Computed values

1. La2ScNiPt2C4 (Pmm2): r2SCAN crystal density 8.34 g/cm³, signed distance to the hull of all other phases (positive above) 131 meV per atom, cohesive energy (E_coh) 6.37 eV/atom, DOS(E_F) 0.38 per eV per atom
2. SrZr(BO3)2 (R-3): HSE06 calculated direct gap E_g^dir 6.50 eV, calculated band gap in the presence of spin-orbit coupling 6.49 eV
3. ZrWMoO7 (P1): r2SCAN+rVV10 net magnetization 0.00 μB/atom
4. HfMnCo2B2 (P6/mmm): r2SCAN crystal density 9.94 g/cm³, signed distance to the hull of all other phases (positive above) 176 meV per atom, cohesive energy (E_coh) 5.67 eV/atom, DOS(E_F) 0.33 per eV per atom
5. Mo4CH2(100) (Pbam): PBEsol workfunction 4.87 eV
6. Li3BaHoO4 (Pnma): r2SCAN formation energy -2.71 eV/atom
7. Ca3IrO5 (Pmma): r2SCAN formation energy -2.46 eV/atom
8. cubic perovskite LaCuO3: r2SCAN+U (remark: not an altermagnet) maximum spin polarization of the current over all directions 0.00 %, maximal altermagnetic spin-splitting energy 0.00 eV, mean altermagnetic band splitting 0.000 eV
9. MgFe2ScN3 (Cm): r2SCAN calculated direct gap E_g^dir 0.60 eV
10. Co5Ga6 (Immm): r2SCAN net magnetization 0.00 μB/atom
11. ZnGa2Te4 (I-42m): r2SCAN+rVV10 incompressibility 39 GPa [lab value: ZnGa2Te4 (alloy, I-42m): bulk modulus 39.8 GPa (295 K, diamond-anvil X-ray diffraction to 12.1 GPa)]
12. Ti3V10O16 (R-3m): r2SCAN+U incompressibility 163 GPa
13. CoScZrO5 (Pbam): r2SCAN+U cell volume per atom 10.5 Å³/atom
14. Ca2Si (P-62m): r2SCAN net magnetization 0.00 μB/atom
15. AcThFe4Ge4 (C2/m): r2SCAN crystal density 8.64 g/cm³, signed distance to the hull of all other phases (positive above) 32 meV per atom, cohesive energy (E_coh) 4.77 eV/atom, DOS(E_F) 0.37 per eV per atom
16. InAlTe2 (P3m1): optB86b-vdW calculated E_gap 0.39 eV